orthorhombic PtCuAl [#74], at p = 10 GPa by PET-OMat-S (machine-learned potential) → average volume per atom 13.0 Å³ per atom
tetragonal Ba2CdN2 [#139] by HSE06@PBE → calculated minimum direct band gap 1.214 eV
orthorhombic Mn2CuAu3 [#65], +1.2% shear, axes [001] and [100] by PBEsol+DMFT → largest screened d-shell local moment in the paramagnetic phase 3.780 μ_B, maximum equal-time d-shell moment 3.874 μ_B
Mo3C [Pnma] by PET-OMat-S (machine-learned potential) → average volume per atom 12.9 Å³ per atom
trigonal HgB2C8N8 [#164], at p = 1 GPa by HSE06+D3 → a-axis lattice constant 7.722 Å, c lattice constant 5.837 Å, density 2.371 g cm⁻³, average nearest-neighbor distance 1.257 Å, minimum first-shell coordination distance d_min of C 1.148 Å, distance from carbon to the furthest atom in its first coordination sphere 1.152 Å; vs experimental value: HgB2C8N8 (P-3m1) at ambient pressure: a = 7.817, c = 6.017 Å
cubic Sr2ZrHfO6 [#225], in the unit cell of Sr2ZrTiO6 by HSE06 → calculated energy gap 5.27 eV
rhombohedral Sr3Sc4O9 [#146], in the unit cell of Sr3Lu4O9 by HSE06 → average nearest-neighbor distance 2.224 Å, average distance from the Sc site to its 6 nearest neighbors 2.217 Å
TaTi2SiC4 [P3m1] by HISS → DOS near EF (about ±0.2 eV) 0.188 states/eV per atom
monoclinic Te2SeSO8 [#8], +1% strain along [010], no Poisson relaxation by GW (G0W0@r2SCAN) → calculated minimum direct band gap 4.680 eV
orthorhombic Ag2ZnGeS2Se2 [#42] by HSE06 → calculated minimum direct band gap 1.066 eV
Ca2TiSnPN3 [Pm], on the lattice of Ca2ZrSnPN3 by HSE06 → calculated minimum direct band gap 0.633 eV
orthorhombic Fe5Pd6Ge [#71], in the unit cell of Fe5Ni6Ge by r2SCAN → calculated energy gap 0.00 eV
Ba2AuS2Br [R-3m] by LDA (remark: doubtful: it includes the strain energy of another functional's geometry) → formation energy per atom -1.63 eV/atom
Pd2PtSn4 [C2/m] by r2SCAN → density 9.811 g cm⁻³, average nearest-neighbor distance 2.701 Å, a-axis lattice constant 13.18 Å, b 3.814 Å, c lattice constant 6.706 Å, β angle of the conventional unit cell 117.5 degrees
orthorhombic In2AlPSb2 [#22] by PBEsol → a-axis lattice constant 3.111 Å, b 7.680 Å, c lattice constant 23.37 Å, density 6.317 g cm⁻³, average nearest-neighbor distance 2.741 Å
Rb4ZrTiAs4 [I222], on the lattice of Rb4ZrTiSb4 by PET-OMat-S (machine-learned potential) → GH 4.85 GPa, VRH Young's modulus 11.03 GPa, Poisson's ratio (Hill) 0.136, longitudinal sound velocity vl (polycrystalline) 1.960 km/s, transverse sound velocity vt of the polycrystalline aggregate 1.272 km/s, Debye characteristic temperature from elastic data 118.4 K
orthorhombic Pb4GaTaO8 [#65] by MACE-MPA-0 (machine-learned potential) → average volume per atom 14.9 Å³ per atom
Ta2MoGa2 [P4/mbm] by PBEsol → DOS near EF (about ±0.2 eV) 0.291 states/eV per atom
tetragonal CrAlF6 [#123], spiral magnetic structure, 120° turn angle by PBEsol+U → highest spin magnetic moment among all atomic sites 2.921 μ_B
Si-III, uniaxial strain ε = +2.4% along [001] by PET-MAD-S 1.6 (machine-learned potential) → average volume per atom 18.6 Å³ per atom; vs experimental value: unstrained Si (Ia-3): volume 18.26 Å³/atom (diffraction)
triclinic C12H12Br2Cl2AgN2 [#2] by rVV10 (remark: doubtful: the cells may be in different spin or electronic states, so their differences needn't come from the stated change) → calculated energy gap 0.00 eV
MgNbFeAl [F-43m], on the lattice of MgNbRuAl by PBEsol → bulk elastic modulus 111 GPa
orthorhombic RhCo3Ni2 [#38] by PBEsol → average volume per atom 11.1 Å³ per atom
tetragonal Li2MnGeSe4 [#121] by r2SCAN → electron band mass 0.88 m_0
tetragonal Fe7Sn [#139] by r2SCAN → formation energy per atom 0.04 eV/atom
ε-Ti2N [#136], +1.5% shear, axes [110] and [001] by HSE06 → calculated energy gap 0.00 eV
MoCo2Pt [I4/mmm] by PBEsol → a-axis lattice constant 4.237 Å, c lattice constant 5.612 Å, density 13.48 g cm⁻³, average nearest-neighbor distance 2.541 Å, minimum first-shell coordination distance d_min of Mo 2.541 Å, distance from molybdenum to the furthest atom in its first coordination sphere 2.996 Å
tetragonal HfAl8 [#139] by LDA (VWN) → DOS near EF (about ±0.2 eV) 0.457 states/eV per atom
orthorhombic CrOs3 [#59] by MACE-MPA-0 (machine-learned potential) → average volume per atom 13.7 Å³ per atom
palmierite-type Ba3Nb2O8 [#166], at p = 1.5 GPa by r2SCAN → average volume per atom 17.1 Å³ per atom; vs experimental value: Ba3Nb2O8 (R-3m) at ambient pressure: volume 17.29 Å³/atom (diffraction)
tetragonal SrLaRu2Si2 [#99] by PBEsol+DMFT → largest screened d-shell local moment in the paramagnetic phase 0.057 μ_B, maximum equal-time d-shell moment 1.420 μ_B, effective mass enhancement 1.042
monoclinic Co4AsP3O4 [#8] by r2SCAN → average volume per atom 10.9 Å³ per atom